DFT results

Crystal; Space group; Case; Method; Remark; Result; experiment
Ag1 C6 F5; Cmcm; +3.38% shear strain between [001] and [100]; HSE06+D3; -; theoretical energy gap 4.1 eV; -
IrRu; I41/amd; -; PBEsol+DMFT; -; "maximum PM-phase persistent d-shell moment 0.094 μB; instantaneous d-shell moment (maximum over sites) 1.570 μB; quasiparticle mass enhancement 1.113"; -
Ge; -; -; r²SCAN; doubtful; Poisson's ratio (Hill) 0.196; Poisson's ratio = 0.207 (isotropic average of measured elastic constants)
NiAs-type MgTe; -; -; r²SCAN; -; "cell length a 4.205 Å; lattice parameter c 6.856 Å; mass density 4.804 g cm⁻³; avg. NN distance r_NN 2.972 Å"; MgTe (wurtzite, P63mc): density = 3.85 g/cm³
In1 La5 Se4; I4/m; -; r²SCAN; -; formation energy from the elements -1.9 eV per atom; -
Cs2 I6 Po1; Fm-3m; +4.5% biaxial strain in the (110) plane; rev-vdW-DF2; -; theoretical energy gap 1.3 eV; -
Cd1 K1 Se4 Sn1 Tl1; I222; on the lattice of KTlCdSnTe4; sX-LDA; -; theoretical energy gap 2.4 eV; -
Sr2GeO2Te2; C2/m; -; GGA-PBEsol; -; theoretical energy gap 0.5 eV; -
Bi1 C2 Zn1 Zr4; P-6m2; -1% biaxial strain in the (10-10) plane; GGA-PBEsol; -; cell volume per atom 17 Å³ per atom; -
Pd11 Zr9; I4/m; at 8 GPa; r²SCAN; -; theoretical energy gap 0.0 eV; -
Ge1 Mg2 Ni4 Zr1; P4/mmm; -; r²SCAN; -; "mass density 6.689 g cm⁻³; avg. NN distance r_NN 2.588 Å; cell length a 4.250 Å; lattice parameter c 6.148 Å; ⟨d⟩ from the Ni site to its 14 NNs 2.797 Å"; -
Nb1 Re2 Se2 Te4; P3m1; -; optPBE-vdW; -; magnetization M 0.1 μB per atom; -
Ba2 Bi1 La1 O6; R-3; -; GGA-PBEsol; -; cell volume per atom 17 Å³ per atom; -
B3 Mo1; R-3m; -; MS2; -; density of states within about 0.2 eV of the Fermi energy 0.254 states/eV per atom; -
Bi1 Ga1 S2; C2/c; -; MACE-MPA-0 (machine-learned potential); -; cell volume per atom 23 Å³ per atom; -
Hg1 Se1 Sn2 Te2; I4/mmm; -; SevenNet-l3i5 (machine-learned potential); -; cell volume per atom 31 Å³ per atom; -
EuZnSbF; P4/nmm; +2.25% shear strain between [001] and [100]; PBEsol+SOC; -; magnetization M 1.7 μB per atom; -
Cd2 Hg1 Se2 Te1; Cm; -; GGA-PBEsol; -; cell volume per atom 30 Å³ per atom; -
Mn1 Se2 Te2 Zn3; Cmm2; on the lattice of MnNi3Te2Se2; LDA; -; magnetization M 0.6 μB per atom; -
Zn5CrNi2O8; P4/mmm; -; SevenNet-0 (machine-learned potential); -; cell volume per atom 10 Å³ per atom; -
Ge1 O8 Sn3; Pmmm; -1% biaxial strain in the (010) plane; r²SCAN; -; "longest O bond length in the first coordination shell 2.095 Å; ε_⊥ (normal to the (010) plane) 0.424 %"; -
Bi1 Pb1 Pd6; P4/mmm; -; GGA-PBEsol; -; formation energy from the elements -0.3 eV per atom; -
YRu2Cu3; P6/mmm; -; HSE06; -; formation energy from the elements 0.1 eV per atom; -
Co2 Si2 Zr1; I4/mmm; -1.5% biaxial strain in the (100) plane; HSE06; -; density of states within about 0.2 eV of the Fermi energy 0.282 states/eV per atom; -